Computed values

* PbTiO3 (space group Amm2): LDA average electron effective mass 0.84 m0
* monoclinic Cd3Zn3S4Se2 (space group C2/m), at the lattice parameters of Cd3Sn3S4Se2: HSE06 average nearest-neighbour interatomic distance 2.470 Å, mean distance between the zinc site and the 6 closest atoms 2.558 Å
* rhombohedral VCo2Si3 (space group R3m), +1.5% [0001] uniaxial strain: PBEsol electronic DOS in a window of about ±0.2 eV centered on the Fermi energy 0.410 states/eV per atom, E_strained − E_unstrained 2.260 meV per atom, uniaxial normal stress (compression negative) 3.980 GPa
* trigonal La2STeH2 (space group P-3m1), +2% [1-100] uniaxial strain: MVS harmonic mean of the directional hole effective masses 0.762 m0
* C18H8N4S2 (space group C2/m), at 1 GPa: PBEsol+D3(BJ) calculated direct band gap 0.491 eV
* orthorhombic OF2 (oxygen difluoride) (space group Pnma): vdW-DF-cx enthalpy of formation -0.14 eV atom⁻¹
* tetragonal TiOF2 (titanium oxydifluoride) (space group P4/mmm): PBEsol calculated E_gap 2.17 eV [experiment: TiOF2 (cubic, Pm-3m): band gap 2.97 eV (powder, UV-Vis diffuse reflectance)]
* SrMoS4 (space group I41/amd), +1.5% biaxial strain in the (001) plane: GLLB-SC harmonic mean of the directional hole effective masses 2.304 m0